When VKCl₂F₂ (Cmmm) is calculated with r²SCAN+U, the formation energy is -2.51 eV/atom. When Sc3PdAl2 (P4/mmm) is calculated with DFT (r2SCAN), the atomic volume is 18.8 Å^3/atom. When VNiIrGa (I-4m2) is calculated with DFT (r2SCAN), the unscreened Drude plasma frequency ħω_p is 2.91 eV, the minimum unscreened ħω_p over polarizations is 2.29 eV, the energy of the lowest-lying plasmon is 16.96 eV, the opaque-surface solar absorptance α_sol is 43 %, the fraction of daylight transmitted by a 10-nm-thick film is 14 % and the hyperbolic spectral bandwidth Δ(ħω) is 0.00 eV. We ran r²SCAN+U on CrCaP₂O₇ (P-1) and found that its atomic volume is 12.2 Å^3/atom. Experimentally, it has a volume of 11.85 Å³/atom (diffraction). We ran DFT (r2SCAN) on In₃Y₂Si (Pmm2) and found that its formation energy is -0.46 eV/atom. We ran DFT (r2SCAN) on Re₂Sm₃O₉ (P-1) and found that its stiffness matrix element C45 is 3.5 GPa, its stiffness matrix element C46 is -7.5 GPa and its stiffness matrix element C56 is 4.7 GPa. When LaSc4Au5 (P4/mmm) is calculated with DFT (r2SCAN), the stiffness matrix element C11 is 138 GPa, the stiffness matrix element C12 is 86.1 GPa, the stiffness matrix element C13 is 86.3 GPa, the stiffness matrix element C33 is 160 GPa, the stiffness matrix element C44 is 41.5 GPa and the stiffness matrix element C66 is 48.9 GPa. When Mn₄CaGe₆ (I-42m) is calculated with DFT (r2SCAN), the Ca 3d partial density of states at the Fermi level per eV per Ca atom is 0.17, the Mn 3d partial density of states at the Fermi level per eV per Mn atom is 0.51, the Ge 4s partial density of states at the Fermi level per eV per Ge atom is 0.022 and the Ge 4p partial density of states at the Fermi level per eV per Ge atom is 0.17. We ran DFT (r2SCAN) on Zn₂Pt₃Rh₃ (Pmmm) and found that its small-sphere absorption in water over the 400–700 nm range is 15 μm²/μm³ and its small-sphere absorption in water over the 700–1350 nm range is 2.4 μm²/μm³. We ran DFT (r2SCAN) on Ir₂TaTi (P4/mmm) and found that its shear modulus of elasticity is 111 GPa, its Young's modulus of elasticity is 294 GPa, its transverse contraction ratio is 0.32, its volumetric mass density is 16.6 g/cm³, its bulk modulus B is 273 GPa and its universal elastic anisotropy index is 0.36. We ran DFT (r2SCAN) on Pt₂Pd₂RhFe (Pmc2₁) and found that its Pt 5d PDOS per atom integrated over occupied states is 9.0 and its occupied Pt 5d band center relative to the Fermi level is -3.48 eV. When C₂₀H₁₄MnO₁₀ (P-1) is calculated with r²SCAN+rVV10, the net magnetic moment μ is 0.11 μ_B/atom.